DFT results

1. ordered HfS<sub>0.5</sub>Se<sub>1.5</sub> (P2<sub>1</sub>/m, No. 11): HSE06+D3(BJ) (remark: doubtful) electron effective mass m* 0.51 m0
2. (110) Sc<sub>2</sub>ZnGa surface (Fm-3m, No. 225), d<sub>slab</sub> = 11.7 Å: GGA-PBEsol γ<sub>surf</sub> 1.48 J/m²
3. Pd3Au8 (C2/m), Hg substituting for Au (site 3 of 4), 1 in 24: GGA-PBEsol mean density of states in a window of roughly ±0.4 eV centred on E<sub>F</sub> 0.323 states/eV per atom
4. InGaAlN<sub>3</sub> (P6<sub>3</sub>mc, No. 186), In<sub>Al</sub>[0] center, 48-site supercell: HSE12 calculated maximum bandgap in the neighbourhood of the Fermi energy 2.441 eV, calculated gap between the highest occupied and lowest unoccupied levels 2.441 eV
5. Hf<sub>3</sub>Ti<sub>3</sub>GeSi<sub>2</sub> (P-62m, No. 189): PET-MAD-S 1.6 (machine-learned potential) (remark: without LO-TO splitting) highest optical phonon frequency at Γ 343 cm^-1
6. Sr<sub>2</sub>ZnTeO<sub>6</sub> (C2/m, No. 12), In<sub>Zn</sub> center, 1 in every 4 substituted: r²SCAN calculated maximum bandgap in the neighbourhood of the Fermi energy 2.041 eV, calculated gap between the highest occupied and lowest unoccupied levels 0.000 eV [experimental value: undoped Sr2ZnTeO6 (C2/m): band gap = 4.14 eV (powder, 298 K, diffuse reflectance)]
7. CoAg (P-3m1), Fe substituting for Co (3-fold site), 25% Fe: HSEsol mean density of states in a window of roughly ±0.4 eV centred on E<sub>F</sub> 0.378 states/eV per atom, spin polarization near the Fermi level -40.41 %, total magnetization of the cell 9.459 Bohr magnetons, max. atomic spin moment m<sub>s</sub> 3.335 Bohr magnetons
8. Nb<sub>5</sub>Al<sub>3</sub> (I4/mcm, No. 140): PET-OMAD-S (machine-learned potential) (remark: without LO-TO splitting) highest optical phonon frequency at Γ 487 cm^-1
9. (110) Li<sub>2</sub>MgIn surface (Fm-3m, No. 225), d<sub>slab</sub> = 14.1 Å: r2SCAN+SOC (remark: doubtful: it includes the strain energy of another functional's geometry) γ<sub>surf</sub> 0.72 J/m²
10. EuAgSeF (P4/nmm), (101) surface, 11.1 Å film: HISS E<sub>vac</sub> − E<sub>VBM</sub> 5.17 eV
11. ZnCdGe<sub>2</sub>P<sub>2</sub>As<sub>2</sub> (C2, No. 5): HSE ΔE<sub>f</sub> -0.19 eV per atom
12. Ga<sub>6</sub>Al<sub>9</sub>As<sub>2</sub>P<sub>10</sub>Sb<sub>3</sub> (C2, No. 5), dopants on nearby sites: DFT-LDA (remark: doubtful: it includes the strain energy of another functional's geometry) defect–defect interaction energy (negative if attractive) 0.040 eV
13. Mg<sub>3</sub>Ta<sub>6</sub>O<sub>11</sub> (P-3m1, No. 164), Se<sub>O</sub> center (next to 4 Ta), 1 in every 22 substituted: GGA-PBEsol substitution energy E<sub>sub</sub> 6.15 eV
14. magnesium indium selenide (MgIn<sub>2</sub>Se<sub>4</sub>) (I-42m, No. 121), (101) face, d<sub>slab</sub> = 15.5 Å: HSE γ<sub>surf</sub> 0.44 J/m²
15. Co4Pt4Ni (I4/mmm), (100) surface, 7.9 Å film: PBEsol+DMFT max. long-lived d moment (PM state) 1.509 Bohr magnetons, largest instantaneous d-shell magnetic moment 1.887 Bohr magnetons, quasi-particle mass in units of the bare band mass 2.697
16. Ti<sub>5</sub>V<sub>3</sub>Cr<sub>16</sub> (P-43m, No. 215): GGA-PBEsol ΔE<sub>f</sub> -0.07 eV per atom
17. Rb<sub>6</sub>AlSb<sub>3</sub> (P2<sub>1</sub>/m, No. 11), V<sub>Sb</sub>[0] center (8-fold site), 40-atom supercell, referenced to the pure elements: r²SCAN energy of formation 2.85 eV
18. AgNCO (P2<sub>1</sub>/m, No. 11), Ge<sub>O</sub> center, 1 in every 8 substituted: TASK (remark: doubtful: differences from other cells or methods may come from unequal k-meshes, smearings or other settings) max. atomic spin moment m<sub>s</sub> 0.515 Bohr magnetons
19. (100) LaBiO<sub>3</sub> surface (Pnma, No. 62), d<sub>slab</sub> = 9.7 Å: HSE E<sub>vac</sub> − E<sub>VBM</sub> 5.92 eV
20. GdAgSi (P-62m, No. 189), Hf<sub>Gd</sub> center, 1 in every 9 substituted: HSE mean density of states in a window of roughly ±0.4 eV centred on E<sub>F</sub> 0.169 states/eV per atom, spin polarization near the Fermi level 31.94 %, total magnetization of the cell 56.68 Bohr magnetons, max. atomic spin moment m<sub>s</sub> 7.118 Bohr magnetons
21. (110) HfPt<sub>2</sub>Au surface (P4/mmm, No. 123), d<sub>slab</sub> = 7.3 Å: r²SCAN mean density of states in a window of roughly ±0.2 eV centred on E<sub>F</sub> 0.388 states/eV per atom
22. In<sub>2</sub>Al<sub>10</sub>P<sub>4</sub>Bi<sub>3</sub>As<sub>5</sub> (P1, No. 1): GGA-PBEsol harmonic average of the effective mass of holes over crystal directions 0.170 m0, energy relative to the composition-weighted average of InAl<sub>5</sub>P<sub>2</sub>Bi<sub>4</sub> and InAl<sub>5</sub>P<sub>2</sub>As<sub>4</sub> in their Cm forms 11.85 meV atom⁻¹
23. GaAl4PSb4 (Imm2): PET-MAD-S 1.6 (machine-learned potential) bulk modulus 54 GPa
24. (110) ordered Mg<sub>1.5</sub>Zn<sub>0.5</sub>In surface (P4/mmm, No. 123), d<sub>slab</sub> = 8.9 Å: r²SCAN mean density of states in a window of roughly ±0.2 eV centred on E<sub>F</sub> 0.402 states/eV per atom